First-principles data

We ran r²SCAN+rVV10 on Ti$_2$NiS$_2$Se$_2$ [C2/m, monoclinic] and found that its Fermi-level density of states is 0.287 states/eV per atom.
We ran PET-OMAD-S (machine-learned potential) on CdCsIBr$_2$ [P4/mmm, tetragonal] and found that its formation energy from the elements is -1.25 eV/atom.
When L10 FeNi (started as P4/mmm) is calculated with GGA-PBE (remark: doubtful: it includes the strain energy of another functional's geometry), the energy relative to the CsCl-type phase is -148.4 meV atom⁻¹.
We ran LDA on GaLiSSe [P3m1, trigonal] (-2% biaxial strain in the (0001) plane) and found that its DOS near E$_F$ (about ±0.2 eV) is 0.229 states/eV per atom, its E(ε) − E(0) is 4.354 meV atom⁻¹ and its average in-plane normal stress (+ tensile, − compressive) is -1.799 GPa.
When monoclinic HfO$_2$ (+1.5% uniaxial strain along [010]) is calculated with GGA-PBE, the a-axis lattice constant is 5.110 Å, the unit cell dimension b is 5.267 Å, the c-axis length is 5.292 Å, the mass per unit volume is 9.952 g/cc, the average nearest-neighbor distance is 2.090 Å and the shortest O–neighbor distance in the first coordination shell is 2.056 Å. When HfO2 (P21/c) is measured, a = 5.117, b = 5.175, c = 5.291 Å (on the paper's own axes). When unstrained HfO2 (monoclinic, baddeleyite type, P21/c) is measured, the density is 10.108 g/cm³ (298 K, X-ray density).
When CdZnSn4O10 [Amm2] is calculated with r²SCAN, the formation energy from the elements is -1.71 eV/atom.
When WTaZrSi$_6$ [P2, monoclinic] (+1.5% uniaxial strain along [010], other dimensions held) is calculated with GGA-PBE, the calculated E$_{gap}$ is 0.00 eV.
We ran GGA-PBEsol on TlAgI$_2$ [I4/mcm, tetragonal] (-0.5% biaxial strain in the (001) plane) and found that its calculated E$_{gap}$ is 1.25 eV.
When Hf2TaNbC4 [C2/m] is calculated with r²SCAN, the cell volume per atom is 11.8 Å3/atom.
We ran GW (G0W0 from PBE) on SnHfO$_4$ [P-3m1, trigonal] (+2% biaxial strain in the (0001) plane) and found that its calculated E$_{gap}$ is 3.26 eV.
When Cd$_2$ZnMg$_3$S$_3$Se$_3$ [Cm, monoclinic] (-3% uniaxial strain along [010]) is calculated with GLLB-SC, the harmonic average of the effective mass of holes over crystal directions is 0.512 m0.
When Al$_2$NP [P-6m2, hexagonal] is calculated with rev-vdW-DF2, the cell volume per atom is 16.7 Å3/atom.
When a sheet of GaTe is calculated with HSE06@PBE, the conduction band minimum below the vacuum level is 3.48 eV.
We ran r²SCAN on Cd$_2$Hf$_3$Ca$_3$C$_2$ [P-4m2, tetragonal] (-1.5% biaxial strain in the (001) plane) and found that its E(ε) − E(0) is 4.497 meV atom⁻¹ and its average in-plane normal stress (+ tensile, − compressive) is -2.509 GPa.
When Mo$_5$Ge$_3$ [I4/mcm, tetragonal] is calculated with GGA-PBE, the a-axis lattice constant is 9.884 Å, the c-axis length is 4.995 Å, the mass per unit volume is 9.496 g/cc and the average nearest-neighbor distance is 2.570 Å. Experiment gives it a = 9.837, c = 4.973 Å (W5Si3 type).
When GeSi3O8 [C2] (-1.5% biaxial strain in the (001) plane) is calculated with SevenNet-0+D3(BJ) (machine-learned potential), the cell volume per atom is 13.6 Å3/atom.
When Hf$_3$Al$_4$C$_6$ [R-3m, rhombohedral] (-0.75% biaxial strain in the (0001) plane) is calculated with PET-OMAD-S (machine-learned potential), the cell volume per atom is 11.7 Å3/atom.
When Sn$_9$Si$_3$O$_{16}$ [C222, orthorhombic] is calculated with GGA-PBEsol, the calculated E$_{gap}$ is 1.09 eV.
We ran MS2 on a nanosheet of PtSe$_2$ and found that its ionisation energy is 5.89 eV.
We ran PET-MAD-S 1.6 (machine-learned potential) on rock-salt PbSe [Fm-3m, cubic] (+1.6% uniaxial strain along [110]) and found that its cell volume per atom is 29.7 Å3/atom. Experimentally, unstrained PbSe (Fm-3m) has a volume of 28.67 Å³/atom (298 K, diffraction).
We ran vdW-DF2 on TiHfSnPbO$_6$ [F-43m, cubic] (remark: doubtful) and found that its electron band mass is 0.79 m0.
When a nanosheet of PtVS$_2$Se$_2$ (on the lattice of VSnS2Se2) is calculated with LDA, the magnetization M is 0.17 Bohr magnetons per atom.
We ran PBE+D3 on SiO$_2$ [P6$_2$22, hexagonal] (+0.5% uniaxial strain along [0001]) and found that its calculated smallest direct gap is 5.717 eV. Experimentally, unstrained SiO2 (P42/mnm) has an optical gap of 8.75 eV (single crystal, 290 K, optical absorption threshold).
When half-Heusler HfNiSn [F-43m] (-3% uniaxial strain along [111]) is calculated with GGA-PBE, the a-axis lattice constant is 6.088 Å, the mass per unit volume is 10.49 g/cc, the average nearest-neighbor distance is 2.581 Å, the shortest Ni–neighbor distance in the first coordination shell is 2.577 Å, the longest Ni–X distance (X = first-shell neighbor) is 2.656 Å and the average transverse strain is 0.813 %. When unstrained HfNiSn (AgAsMg type, F-43m) is measured, the density is 10.5 g/cm³ (powder, X-ray density). When unstrained HfNiSn (half-Heusler, MgAgAs type, F-43m) is measured, a = 6.08 Å.